Simulation summary

compound & space group & case & experiment & functional & volume per atom [Å³ per atom] \\
\hline
Cd4Zn3S5Te2 & R3m & +1% biaxial strain in the (0001) plane & - & r2SCAN+rVV10 & 25.2 \\
Cd4SeTe3 & I-42m & - & - & HISS+SOC & 33.1 \\
SrNbIr2Al & I-4m2 & - & - & PET-MAD-S 1.6 (machine-learned potential) & 20.2 \\
ordered Mg₀.₂₅Zn₀.₇₅S₀.₇₅Se₀.₂₅ & P3m1 & - & - & r2SCAN meta-GGA & 21.1 \\
LiAuS & Cmme & - & LiAuS (Fddd): volume 18.69 Å³/atom (153 K, diffraction) & SevenNet-0+D3(BJ) (machine-learned potential) & 18.0 \\
Li₂PdF₃Br & Amm2 & - & - & SevenNet-0 (machine-learned potential) & 15.2 \\
TiAs (titanium monoarsenide) & P6₃/mmc & at 2.5 GPa & - & r2SCAN-L & 17.0 \\
Li₂BeSi & F4̄3m & - & - & DFT-LDA & 11.1 \\
scheelite calcium tungsten oxide & - & - & volume 13.04 Å³/atom (298 K, diffraction) & HSE06 hybrid DFT & 13.2 \\
P₂Te₃ & C2/m & - & - & HSE06+D3(BJ) & 24.7 \\
SbP₃S₂Se₄ & Cm & - & - & rVV10 & 24.1 \\
tetragonal scheelite bismuth orthovanadate & - & -1.5% biaxial strain in the (110) plane & unstrained BiVO4 (Pbcn): volume 13.51 Å³/atom (diffraction) & DFT (PBEsol) & 12.4 \\